Simulation summary

Ge7V10 [P-31m, no. 162], substitutional In on the Ge site (In_Ge) (12-fold site), substitution level 1/14
functional: DFT (PBEsol)
density of states within about 0.4 eV of the Fermi level: 0.797 states/eV per atom

Cu3Zn [C2/m]
functional: DFT (PBEsol)
density of states within about 0.4 eV of the Fermi level: 0.270 states/eV per atom

CoHfInPd [F-43m, no. 216]
functional: DFT (r2SCAN)
density of states within about 0.4 eV of the Fermi level: 0.331 states/eV per atom
largest spin moment on one atom: 1.649 μB

ordered W0.5Mo0.5Si [P4mm, no. 99]
functional: OFR2
density of states within about 0.4 eV of the Fermi level: 0.330 states/eV per atom

GaMgPd2 [Fm-3m, no. 225], neutral Ga monovacancy (V_Ga), 32 atoms per supercell
functional: hybrid DFT (HSE06)
density of states within about 0.4 eV of the Fermi level: 0.332 states/eV per atom

Cu3Mg2Pd3 [Pmmm, no. 47], substitutional Ag on the Cu site (Ag_Cu) (next to 4 Cu, 4 Mg and 4 Pd), substitution level 1/12
functional: HSE03
density of states within about 0.4 eV of the Fermi level: 0.191 states/eV per atom

LaPd4Pt [Cmmm, no. 65]
functional: SG4
density of states within about 0.4 eV of the Fermi level: 0.722 states/eV per atom
shear modulus (Hill average): 63.43 GPa
Young's modulus (Hill average): 168.1 GPa
Poisson's ratio (Hill average): 0.325
longitudinal speed of sound in a polycrystal: 4.569 km/s
transverse speed of sound in a polycrystal: 2.326 km/s

anticotunnite dimagnesium silicide, substitutional Cd on the Mg site (Cd_Mg) (13-fold site), substitution level 1/32
functional: AM05
density of states within about 0.4 eV of the Fermi level: 0.241 states/eV per atom

AlCuTi [P-6m2, no. 187], neutral Al on the Cu site (Al_Cu), 36 atoms per supercell
functional: DFT (PBEsol)
density of states within about 0.4 eV of the Fermi level: 0.721 states/eV per atom

Co3SiTi2 [P63/mmc, no. 194], substitutional Zr on the Ti site (Zr_Ti), substitution level 1/12
functional: r2SCAN+rVV10
density of states within about 0.4 eV of the Fermi level: 0.940 states/eV per atom

half-Heusler MgPtSn, neutral Pt monovacancy (V_Pt), 24 atoms per supercell
functional: hybrid DFT (HSE06)
density of states within about 0.4 eV of the Fermi level: 0.375 states/eV per atom

L12 Fe3Ga [Pm-3m]
functional: DFT (r2SCAN)
density of states within about 0.4 eV of the Fermi level: 0.452 states/eV per atom
spin polarisation near the Fermi level: -44.23 %
largest spin moment on one atom: 2.586 μB
lab value: Fe3Ga (Fm-3m): ordered moment = 2.5 μB (for Fe)

Bi2PtSr6 [P-62m, no. 189], neutral Sr on the Bi site (Sr_Bi), 27 atoms per supercell
functional: DFT (r2SCAN)
density of states within about 0.4 eV of the Fermi level: 0.642 states/eV per atom

BaO6PtRu [P312, no. 149]
functional: DFT (PBEsol)
density of states within about 0.4 eV of the Fermi level: 0.440 states/eV per atom
spin polarisation near the Fermi level: 38.15 %
largest spin moment on one atom: 1.054 μB

B2CoFeNi2 [Cm, no. 8]
functional: DFT (PBEsol)
density of states within about 0.4 eV of the Fermi level: 0.928 states/eV per atom
spin polarisation near the Fermi level: -40.99 %
largest spin moment on one atom: 1.811 μB

MgO4V2 [I41/amd, no. 141], substitutional Ta on the vanadium site (Ta_V), substitution level 1/8
functional: hybrid DFT (HSE06)
remark: doubtful: the run may have ended in a false, metastable or unconverged electronic or spin state
density of states within about 0.4 eV of the Fermi level: 0.081 states/eV per atom
spin polarisation near the Fermi level: 67.76 %